At the BLYP level, GeHfMnRh in F-43m, No. 216 (remark: doubtful: differences from other cells or methods may come from unequal k-meshes, smearings or other settings) shows a shear modulus (Hill average) of 53.85 GPa, a Young's modulus (Hill average) of 145.6 GPa, an elastic constant C11 of 253.7 GPa, an elastic constant C12 of 119.4 GPa and an elastic constant C44 of 46.45 GPa.
According to PET-OMat-S (machine-learned potential), Co2La2LiMgSi4 in C222, No. 21 has a shear modulus (Hill average) of 53.25 GPa, a Young's modulus (Hill average) of 133.5 GPa, a Poisson's ratio (Hill average) of 0.254, a longitudinal speed of sound in a polycrystal of 5.653 km/s, a transverse speed of sound in a polycrystal of 3.247 km/s and an elastic Debye temperature of 411.8 K.
According to SevenNet-0 (machine-learned potential), AlB2-type TaB2 in P6/mmm has a shear modulus (Hill average) of 96.58 GPa, a Young's modulus (Hill average) of 262.1 GPa, an elastic constant C11 of 497.1 GPa, an elastic constant C12 of 267.1 GPa, an elastic constant C13 of 202.2 GPa and an elastic constant C33 of 434.1 GPa. Experiment gives it a shear modulus of 228 GPa (powder) and a Young's modulus of 551 GPa (powder).
According to SevenNet-0 (machine-learned potential), CSi5Sn2 in Cmm2, No. 35 has a shear modulus (Hill average) of 30.55 GPa, a Young's modulus (Hill average) of 81.20 GPa, a Poisson's ratio (Hill average) of 0.329, a Vickers hardness (empirical estimate) of 4.613 GPa, a longitudinal speed of sound in a polycrystal of 5.507 km/s and a transverse speed of sound in a polycrystal of 2.780 km/s.